Computed values

formula & symmetry & system & theory & remark & volume [Å³/atom] & experiment \\
\hline
8H-SiC & P63mc & +1% uniaxial strain along [1-100] & GFN1-xTB (tight binding) & - & 11.3 & unstrained SiC (8-layer polytype, P63mc): volume 10.34 Å³/atom (diffraction) \\
CsCl-type TaMo & - & +0.5% (111) biaxial strain & EAM (force field) & - & 16.8 & - \\
ordered Hg$_{0.5}$Zn$_{0.5}$Se & P3m1 & at 1.5 GPa & r²SCAN & - & 25.4 & - \\
CSi$_{5}$ & P3m1 & - & PET-OMAD-S (machine-learned potential) & - & 16.5 & - \\
NdC3O6H3 & R3m & - & PET-OMat-S (machine-learned potential) & - & 10.5 & volume 10.12 Å³/atom (296 K, diffraction) \\
CsNiI$_{3}$ & P6$_{3}$/mmc & - & MACE-MPA-0 (machine-learned potential) & - & 40.1 & volume 36.41 Å³/atom (100 K, diffraction) \\
HfWO5 & Pmma & at 5 GPa & GGA-PBEsol & - & 12.2 & - \\
Ni$_{3}$Ag$_{3}$Al$_{2}$ & Pmm2 & +2% (001) biaxial strain & LDA & - & 13.4 & - \\
SnSi3Ge4 & Amm2 & - & GFN1-xTB (tight binding) & - & 24.1 & - \\
LiGaO2 & Cmmm & - & GGA-PBE & - & 11.6 & LiGaO2 (Pna21): volume 10.75 Å³/atom (diffraction) \\
W$_{3}$Ru & P2/m & - & r²SCAN & - & 15.5 & - \\
NiAuAg$_{6}$In$_{4}$ & Cm & -1% (010) biaxial strain & PET-OMAD-S (machine-learned potential) & - & 17.5 & - \\
lanthanum scandium oxide & P3m1 & at 4.5 GPa & r²SCAN & - & 13.4 & LaScO3 (Pnma) at ambient pressure: volume 13.31 Å³/atom (diffraction) \\
SiGa & I$\bar{4}$m2 & - & GGA-PBE & - & 17.2 & - \\
SrBaRu$_{2}$O$_{6}$ & P4/mmm & -1.5% (001) biaxial strain & GGA-PBEsol & - & 12.1 & - \\
α-quartz silicon(IV) oxide & - & +2.4% (0001) biaxial strain & non-SCC DFTB (tight binding) & - & 12.9 & unstrained SiO2 (P3221): volume 12.58 Å³/atom (298 K, diffraction) \\
SrScCu$_{10}$ & P6/mmm & -3% strain applied along the [0001] axis & PET-OMat-S (machine-learned potential) & - & 14.9 & - \\
CsCl-type MgTl & - & - & AM05 & - & 23.8 & volume 23.88 Å³/atom (diffraction) \\
švenekite (monocalcium arsenate) & - & - & GGA-PBE & - & 11.6 & volume 10.99 Å³/atom (diffraction) \\
WMoGe$_{2}$Si$_{2}$ & P4mm & +0.5% strain applied along the [110] axis & PET-OMat-S (machine-learned potential) & - & 14.5 & - \\
zirconium(IV) oxide & P4$_{2}$/nmc & - & r²SCAN+rVV10 & - & 11.2 & volume 11.13 Å³/atom (diffraction) \\
B$_{2}$NAs & Cm & - & MACE-MPA-0 (machine-learned potential) & doubtful: it relaxed to a cell whose proportions differ from the given one's by over 8% & 11.0 & - \\
HfZr$_{2}$Nb$_{2}$N$_{5}$ & R3m & at 4 GPa & r²SCAN & - & 11.3 & - \\
lithium metaniobate & P4/mbm & - & GGA-PBEsol & - & 11.2 & LiNbO3 (R3c): volume 10.62 Å³/atom (diffraction) \\
In6Ga2Se5S3 & Pm & -1.6% biaxial strain in the (001) plane & PBE+D3(BJ) & - & 26.5 & - \\
wurtzite indium monoarsenide & - & - & GFN1-xTB (tight binding) & - & 28.1 & InAs (F-43m): volume 27.79 Å³/atom (diffraction) \\
Ir$_{5}$B$_{4}$ & P6$_{3}$/mmc & +3% (0001) biaxial strain & PET-OMAD-S (machine-learned potential) & - & 11.2 & - \\
GeBiInS$_{4}$ & I$\bar{4}$m2 & - & GGA-PBEsol & - & 22.7 & - \\
SnGe11 & P3m1 & - & GGA-PBEsol & - & 24.1 & - \\
B2 IrAl & - & - & PET-OMAD-S (machine-learned potential) & - & 13.4 & - \\
Cu$_{2}$TlTe$_{2}$ & I4/mmm & +0.5% (001) biaxial strain & GGA-PBE & - & 25.6 & - \\
wurtzite zinc monosulfide & - & +1% (0001) biaxial strain & r²SCAN & - & 19.8 & unstrained ZnS (P63mc): volume 19.81 Å³/atom (diffraction) \\